Computed values

GGA-PBEsol gives Cr7WN8 (P3m1) a volume per atom of 8 Å^3/atom. r²SCAN gives Ti3N2O3 (Cm) (+1% biaxial strain in the (010) plane) an electron effective mass of 0.95 m₀. PET-OMat-S (machine-learned potential) gives SiGe (C2/c) a volume per atom of 22 Å^3/atom. GGA-PBEsol predicts that RuAl3Sc4 (Im-3m) has a bulk modulus of 100 GPa. LDA predicts that Ni (Fm-3m) has a volume per atom of 10 Å^3/atom. Experimentally, Ni (Fm-3m) has a volume of 10.94 Å³/atom (293 K, diffraction). MACE-MPA-0 (machine-learned potential) gives Cr2O3 (R-3c) (-1.5% uniaxial strain along [0001]) an energy difference ΔE with respect to the unstrained lattice of 1.600 meV per atom and a longitudinal stress in uniaxial tension (+) or compression (−) of -3.385 GPa. HSE06@PBE gives AlBN2 (P3m1) a theoretical direct band gap of 6.515 eV. PBE+rVV10L predicts that cubic zirconia has a volume per atom of 11 Å^3/atom. Measurements on ZrO2 (Fm-3m) find a volume of 10.99 Å³/atom (diffraction). GFN1-xTB (tight binding) gives SnSi4C5 (P3m1) a bulk modulus of 200 GPa. r²SCAN predicts that AlGaIn4P6 (Cm) has an electron effective mass of 0.13 m₀. GGA-PBE gives GaInTe2 (I222) (remark: doubtful: the gap is so narrow that the bands may be crossed or inverted) a theoretical direct band gap of 0.104 eV. GGA-PBE gives Mo2NbTa (P2/m) (+3.6% uniaxial strain along [100]) a density of states within about 0.2 eV of the Fermi energy of 0.655 states/eV per atom and an average band velocity magnitude at E_F of 6.133 10⁵ m/s.